Simulation summary

formula	symmetry	case	method	formation energy from the elements [eV/atom]	lab value
TaTiAl2	I4/mmm	-	PBE	-0.33	-
FeCuNa₄F₈	I4/mcm	-	PBE+U	-2.60	-
SnPbCa₂O₆	P4/mmm	-	PBE	-1.64	-
B5N2P3	Imm2	-	PBE	-0.34	-
PbTaSe₂	P-6m2	-	SevenNet-0 (machine-learned potential)	-0.66	-
MgZn2Se3	P3m1	-	PBEsol	-0.83	-
Zn2SeTe	R3m	-	PBEsol	-0.51	-
hafnium(IV) silicate	P-3m1	-	PBE	-2.86	HfSiO4 (I41/amd): formation enthalpy -2050 kJ/mol (powder, 298 K, drop solution calorimetry)
ZrHf₂Cr₃N₆	Amm2	-	PET-OMat-S (machine-learned potential)	-1.12	-
aluminium monoselenide	-	sheet	r²SCAN+SOC	-0.83	-
TaBaO₃	Pm-3m	-	PBE	-2.86	-
HfLi₂TeO₆	R3	-	revTPSS	-2.19	-